Calculations on Zr$_{3}$Ge$_{3}$N$_{8}$ (Imm2, #44) with PBEsol yield an average volume per atom of 12.1 Å³/atom. Calculations on RuCu (Cmmm, #65) with PET-OMAD-S (machine-learned potential) yield an average volume per atom of 12.8 Å³/atom. In experiments on Na3Sb (P63/mmc), the volume is 29.48 Å³/atom (diffraction). Calculations on cubic sodium antimonide with PET-OMAD-S (machine-learned potential) yield an average volume per atom of 25.9 Å³/atom. Calculations on PdAuAl$_{4}$ (R-3m, #166) (at a pressure of 7.5 GPa) with PBEsol yield an average volume per atom of 16.6 Å³/atom. As measured, Ta2O5 (Pmmm) has a volume of 12.73 Å³/atom (diffraction). Calculations on Ta$_{2}$O$_{5}$ (tantalum pentoxide) (I4/mmm, #139) with PBEsol yield an average volume per atom of 18.5 Å³/atom. When PbHfO3 (Pbam) is measured, the volume is 13.97 Å³/atom (diffraction). With PBE, we obtain for cubic perovskite lead hafnate (Pmmm initial structure) an average volume per atom of 14.4 Å³/atom. With PBE, we obtain for Li4TiO4 (Cmcm) (-1% uniaxial strain along [001]) an average volume per atom of 10.1 Å³/atom. Calculations on CdMgF$_{4}$ (Cmmm, #65) with PBEsol yield an average volume per atom of 13.1 Å³/atom. With MACE-MPA-0 (machine-learned potential), we obtain for Mn$_{2}$HgSn (Pmmm, #47) (biaxial ε$_{∥}$ = +1.5%, (100) plane) an average volume per atom of 18.5 Å³/atom. Calculations on HfZr3Se8 (P4/mmm) (at 5 GPa) with PBEsol yield an average volume per atom of 21.8 Å³/atom. In experiments on YCrB4 (Pbam), the volume is 9.87 Å³/atom (diffraction). Calculations on YCrB$_{4}$ (Pbam, #55) with PBE yield an average volume per atom of 9.8 Å³/atom. With LDA, we obtain for β-GaAlO$_{3}$ an average volume per atom of 9.6 Å³/atom. With PET-MAD-S 1.6 (machine-learned potential), we obtain for ZrWSi$_{4}$ (F222, #22) an average volume per atom of 14.7 Å³/atom. Calculations on InY2AlN4 (P-4m2) (+0.5% uniaxial strain along [100]) with SevenNet-l3i5+D3(BJ) (machine-learned potential) yield an average volume per atom of 14.9 Å³/atom. Calculations on chalcopyrite magnesium silicon nitride (uniaxial [110] strain of -1.5%) with PET-MAD-S 1.6 (machine-learned potential) yield an average volume per atom of 10.5 Å³/atom. Calculations on GeZrCSn (P3m1, #156) with rev-vdW-DF2 yield an average volume per atom of 20.3 Å³/atom. As measured, CsGeI3 (R3m) has a volume of 42.79 Å³/atom (293 K, diffraction). Calculations on cubic cesium germanium iodide with r²SCAN yield an average volume per atom of 41.7 Å³/atom. When CoSe (P63/mmc) is measured, the volume is 15.12 Å³/atom (diffraction). Calculations on CoSe (Cmcm) with PBE yield an average volume per atom of 14.8 Å³/atom. With PET-OMAD-S (machine-learned potential), we obtain for Ba2TiSnO6 (P4/mmm) an average volume per atom of 13.3 Å³/atom. In experiments on WS2 (P63/mmc), the volume is 17.68 Å³/atom (diffraction). With PBE+D3(BJ), we obtain for WS$_{2}$ (tungsten disulfide) (P6$_{3}$/mmc, #194) an average volume per atom of 17.4 Å³/atom. With SCAN, we obtain for Sr$_{2}$ScTaO$_{6}$ (Pmm2, #25) an average volume per atom of 13.3 Å³/atom. Experimentally, NaS (R-3m) has a volume of 26.23 Å³/atom (diffraction). Calculations on α-NaS (P-62m) with r²SCAN yield an average volume per atom of 22.3 Å³/atom. When unstrained Co (Fm-3m) is measured, the volume is 11.13 Å³/atom (diffraction). With PET-OMat-S (machine-learned potential), we obtain for fcc cobalt (uniaxial [110] strain of -1%) an average volume per atom of 10.8 Å³/atom. With Tersoff (force field), we obtain for GeSi$_{3}$ (P3m1, #156) (biaxial ε$_{∥}$ = +2%, (10-10) plane) an average volume per atom of 21.2 Å³/atom. Calculations on AgNi5Sn2 (Pm) with MACE-MPA-0 (machine-learned potential) yield an average volume per atom of 13.9 Å³/atom. Calculations on TiMoSi$_{2}$ (P2$_{1}$/m, #11) (uniaxial [001] strain of -1.2%) with MACE-MPA-0 (machine-learned potential) (remark: doubtful: it relaxed to a cell whose proportions differ from the given one's by over 8%) yield an average volume per atom of 14.4 Å³/atom. With r²SCAN, we obtain for B2 HfPd an average volume per atom of 18.0 Å³/atom. Calculations on NbSiC2 (Pm) with r²SCAN yield an average volume per atom of 12.3 Å³/atom. With r2SCAN+D3(BJ), we obtain for Cd5SSe2Te2 (R3m) an average volume per atom of 30.0 Å³/atom. In the lab, ThO2 (Fm-3m) shows a volume of 14.63 Å³/atom (diffraction). With PBEsol, we obtain for ThO$_{2}$ (thorium dioxide) (I4$_{1}$/amd, #141) an average volume per atom of 19.4 Å³/atom. In the lab, ZrC (Fm-3m) shows a volume of 12.98 Å³/atom (298 K, diffraction). Calculations on ZrC (zirconium carbide) (P6$_{3}$/mmc, #194) with PET-MAD-S 1.6 (machine-learned potential) yield an average volume per atom of 13.1 Å³/atom. Calculations on W$_{2}$Mo (Fmmm, #69) (uniaxial [100] strain of -1.5%) with EAM (force field) yield an average volume per atom of 15.7 Å³/atom.